Simulation summary

formula  space group  system  theory  bulk modulus [GPa]  experimental value
Sc2GaAlN4  R3m, No. 160  -  PBE  209  -
Zr2CB  P4/mmm  on the lattice of Zr2CN  r2SCAN  278  -
HfZr3N4  R-3m  -  PET-MAD-S 1.6 (machine-learned potential)  211  -
wurtzite InP  P63mc, No. 186  -  PBEsol  67  InP (F-43m): bulk modulus = 71 GPa (from measured elastic constants)